{"formula": "orthorhombic ordered In0.75Al0.25As", "sg": "Pmm2, #25", "xc": "MACE-MPA-0 (machine-learned potential)", "average volume per atom [Å³ per atom]": 28}
{"formula": "rhombohedral Nb3Mo3SnGe", "sg": "R3, #146", "xc": "r2SCAN+SOC", "average volume per atom [Å³ per atom]": 17}
{"formula": "rhombohedral ordered HgSe0.8Te0.2", "sg": "R3m, #160", "case": "-1.2% [0001] uniaxial strain", "xc": "Stillinger-Weber (force field)", "average volume per atom [Å³ per atom]": 29}
{"formula": "zinc-blende GaN", "sg": "F-43m", "case": "-1% biaxial strain in the (110) plane", "measured": "unstrained GaN (P63mc): volume 11.52 Å³/atom (diffraction)", "xc": "PBEsol+D3(BJ)", "average volume per atom [Å³ per atom]": 12}
{"formula": "trigonal BaCaAu2Ag2", "sg": "P-3m1, #164", "case": "at 8 gigapascals", "xc": "MS-B86bl", "average volume per atom [Å³ per atom]": 23}
{"formula": "tetragonal Nb3Au2", "sg": "I4/mmm, #139", "case": "biaxial ε∥ = +1.2%, (001) plane", "measured": "unstrained Nb3Au2 (I4/mmm): volume 17.34 Å³/atom (diffraction)", "xc": "mBEEF", "average volume per atom [Å³ per atom]": 17}
{"formula": "RhAl5", "sg": "P-62m", "xc": "r2SCAN+rVV10", "average volume per atom [Å³ per atom]": 15}
{"formula": "tetragonal TaMoVCrC2", "sg": "P4mm, #99", "xc": "r2SCAN", "average volume per atom [Å³ per atom]": 11}
{"formula": "tetragonal FeNi3", "sg": "I4/mmm, #139", "measured": "FeNi3 (Pm-3m): volume 11.14 Å³/atom (diffraction)", "xc": "PBEsol", "average volume per atom [Å³ per atom]": 11}
{"formula": "fluorite-type cobalt disilicide", "case": "biaxial ε∥ = -1%, (001) plane", "measured": "unstrained CoSi2 (Fm-3m): volume 12.87 Å³/atom (diffraction)", "xc": "r2SCAN", "average volume per atom [Å³ per atom]": 12}
{"formula": "Cu2IrMg", "sg": "P4/mmm", "xc": "HSE06", "average volume per atom [Å³ per atom]": 13}
{"formula": "rhombohedral MgZn4SeTe4", "sg": "R3m, #160", "xc": "HSE06", "average volume per atom [Å³ per atom]": 29}